trigonal ordered Mg<sub>0.5</sub>Zn<sub>0.5</sub>O (space group P3m1), +1% [0001] uniaxial strain by HSE06@PBE → calculated E<sub>g</sub> (direct) 3.368 eV; vs experiment: Mg0.5Zn0.5O (alloy, P63mc): band gap 4.5 eV (film)
Ru2Si5 (space group P4/mmm) by MACE-MPA-0 (machine-learned potential) → ΔH<sub>f</sub> -0.3 eV atom⁻¹
orthorhombic SrCo<sub>2</sub>Ge<sub>2</sub>O<sub>7</sub> (space group Pmn2<sub>1</sub>) by PBE+U → net spin moment 0.0 μB per atom
B1 lead selenide, (001) in-plane biaxial strain of +0.8% by r2SCAN meta-GGA → CBM effective mass 0.15 m0; vs experiment: unstrained PbSe (Fm-3m): electron mass 0.3 m_e (average weighted mass)